According to PET-MAD-S 1.6 (machine-learned potential), Lu4Sb3P (Pm-3m, #221) has a V/N of 25.8 Å³/atom. In experiments on BaSi2 (P4132), a = 6.715 Å. In experiments on BaSi2 (orthorhombic BaSi2 type, Pnma), the density is 3.68 g/cm³. At the PBE level, cubic BaSi2 shows a density of 4.172 g/cc, an avg. NN distance rNN of 2.772 angstrom, a lattice parameter along the a axis of 6.754 angstrom and a Ba-site bond length averaged over the 8 nearest neighbours of 3.406 angstrom. According to PBEsol, Pb3S2Se (I4/mmm) has a calculated direct band gap of 0.157 eV. At the r2SCAN level, MgPbZr2S6 (Pmm2, #25) shows a V/N of 28.2 Å³/atom. According to LDA, K2TaNbO6 (Fm-3m, #225) (remark: doubtful: it includes the strain energy of another functional's geometry) has a formation energy of -2.98 eV atom⁻¹. According to PBEsol+D3(BJ), ZnSiCl6 (P-3) has an effective mass of electrons of 1.28 m0. According to PET-MAD-S 1.6 (machine-learned potential), TiWC (P3m1, #156) (at 5 GPa) (remark: without LO-TO splitting) has a highest phonon wavenumber at q = 0 (without LO–TO splitting) of 683 cm-1. At the r2SCAN level, Hf4Ti2SiGeO16 (P-4m2, #115) shows a hole conductivity effective mass (directional harmonic mean) of 5.424 m0. At the PBEsol level, Sc2AgCuCl8 (P-4, #81) (+4.5% biaxial strain in the (110) plane, other dimensions held) shows an avg. NN distance rNN of 2.339 angstrom, a minimum first-shell distance around Sc of 2.344 angstrom and a largest Sc–ligand distance in the first coordination shell of 2.355 angstrom. According to PBE, SnSi4Ge5 (I-4m2, #119) (-1.2% biaxial strain in the (001) plane) has a strain component in the direction normal to (001) of 0.866 %. According to PBE, MnCoNiGe (F-43m, #216) has a lowest optical phonon frequency at Γ (imaginary shown as negative) of 184.4 cm-1. At the PBEsol level, BeHgZn2Te4 (Pm, #6) (+1.5% biaxial strain in the (001) plane) shows a V/N of 28.4 Å³/atom. At the PBEsol level, ZnSO4 (F-43m, #216) (at 3 GPa) shows a calculated direct band gap of 4.858 eV. At the PBEsol level, Cd6SSe5 (P3m1, #156) shows a V/N of 27.5 Å³/atom. According to PBE, α-CsCl (Pm-3m) (+1.5% biaxial strain in the (001) plane) has an energy difference ΔE with respect to the unstrained lattice of 1.517 meV/atom and a ⟨σ∥⟩ (tension positive) of 0.518 GPa. At the PET-OMat-S (machine-learned potential) level, tetragonal LaC2 (I4/mmm) shows an arithmetic mean of the Voigt and Reuss shear moduli of 30.37 GPa, an E_VRH of 81.89 GPa, a C11 of 126.5 GPa, a C12 of 71.74 GPa, a C13 of 26.83 GPa and a C33 of 344.2 GPa.